Simulation summary

the Nb-Mo compound NbMo (Cmmm) was studied in MACE-MPA-0 (machine-learned potential), where its volume equals 16.8 Å³ per atom.

Ni₃PtSiGe₃ (Pm) (-2.4% axial strain in the [001] direction) was studied in PBE, where its calculated band gap equals 0.00 eV.

ordered SnS₀.₂₅Se₀.₇₅ (Pm) was studied in rev-vdW-DF2, where its density equals 5.794 g/cm³, its mean distance to the nearest neighbour equals 2.733 Å, its lattice constant b equals 4.136 Å, its lattice constant c equals 11.55 Å, its β of the conventional cell equals 90.10 ° and its mean distance from the Sn site to its 3 nearest neighbours equals 2.765 Å.

platinum germanide (Pt₂Ge) (P6₃/mmc) was studied in LDA (remark: doubtful: it relaxed to a cell whose proportions differ from the given one's by over 8%), where its volume equals 14.9 Å³ per atom.

Within PBEsol, strontium cadmium fluoride (SrCd₂F₆) (P3̄m1) (fixed SrCa₂F₆ cell) is found to have a bulk modulus of 87 GPa.

hafnium tungsten titanium oxide (Hf₂WTiO₈) (C2/m) (-0.8% (010) biaxial strain) was studied in PET-MAD-S 1.6 (machine-learned potential), where its volume equals 11.7 Å³ per atom.

Within PBE, ordered Ge₀.₇₅Si₁.₂₅C (Pm) (biaxially strained by +1.6% in the (100) plane, cell otherwise fixed) is found to have a density of states within about 0.4 eV of the Fermi level of 0.179 states/eV per atom and a mean in-plane stress, positive in tension of 3.699 GPa.

Within HSE06, a sheet of ordered Sn₀.₅Ge₀.₅SSe is found to have a calculated smallest direct gap of 1.125 eV.

GaBP₂ (P3m1) (-0.8% (0001) biaxial strain) was studied in PBE+D3(BJ), where its volume equals 15.6 Å³ per atom.

tantalum tin sulfide (TaSnS₄) (P2/m) was studied in r²SCAN+rVV10, where its density of states within about 0.2 eV of the Fermi level equals 0.398 states/eV per atom.

Within LDA (VWN), ZrPCl (P3m1) (remark: doubtful) is found to have a hole mass (harmonic mean over directions) of 1.215 m_e.

Within PET-MAD-S 1.6 (machine-learned potential), the Ag-Cu-Au compound AgCu₂Au (P3m1) (-1.2% (101̄0) biaxial strain) is found to have an energy relative to the unstrained cell of 2.257 meV/atom and a mean in-plane stress, positive in tension of -2.052 GPa.

ordered PbGe₁.₅Si₃.₅ (Cm) was studied in LDA, where its calculated band gap equals 0.00 eV.

CuPt-ordered InGaAs2 (R3m) was studied in PBEsol, where its lowest optical phonon at the zone centre (negative if imaginary) equals 45.84 cm⁻¹.

Within r²SCAN, a sheet of Mo2SeTe3 (+1% uniaxial strain in its plane, at right angles to a shortest lattice vector) (remark: doubtful) is found to have an electron affinity of 3.62 eV.

the Ag-In compound Ag₇In₃ (P3m1) was studied in PBE, where its density of states within about 0.2 eV of the Fermi level equals 0.347 states/eV per atom.

Within GFN1-xTB (tight binding), C₂Si₅ (R3m) is found to have a volume of 16.2 Å³ per atom.

wurtzite HgTe was studied in r²SCAN, where its volume equals 35.6 Å³ per atom. Measurements on HgTe (F-43m) find a volume of 33.85 Å³/atom (diffraction).

the Pt-Pd-Cd compound PtPd₂Cd (C2/m) (+0.75% (100) biaxial strain) was studied in PBEsol, where its lattice constant a equals 9.129 Å, its lattice constant b equals 2.855 Å, its lattice constant c equals 4.915 Å, its density equals 13.72 g/cm³, its mean distance to the nearest neighbour equals 2.762 Å and its shortest distance from Pt to its first shell of neighbours equals 2.754 Å.

half-Heusler MnNiSb (at 20 GPa) was studied in r²SCAN, where its density of states within about 0.2 eV of the Fermi level equals 0.189 states/eV per atom, its mean Fermi velocity equals 10.12 10⁵ m/s, its spin polarisation near the Fermi level equals 99.63 % and its largest spin moment on one atom equals 3.717 μB. In the lab, MnNiSb (F-43m) at ambient pressure shows an ordered moment of 3.79 μB (for Mn, at 15 K, by polarised neutron scattering).

Within revPBE, rhombohedral GeTe (-0.75% (0001) biaxial strain) is found to have a lowest optical phonon at the zone centre (negative if imaginary) of 126.3 cm⁻¹.

Within r²SCAN, cobalt palladium nickel silicide (CoPdNiSi₆) (P3m1) is found to have a formation energy of -0.32 eV per atom.

Ga₃PAs₂ (Cm) was studied in rev-vdW-DF2, where its hole mass (harmonic mean over directions) equals 0.081 m_e.

NiCu (Cmmm) was studied in SevenNet-l3i5 (machine-learned potential), where its volume equals 11.3 Å³ per atom.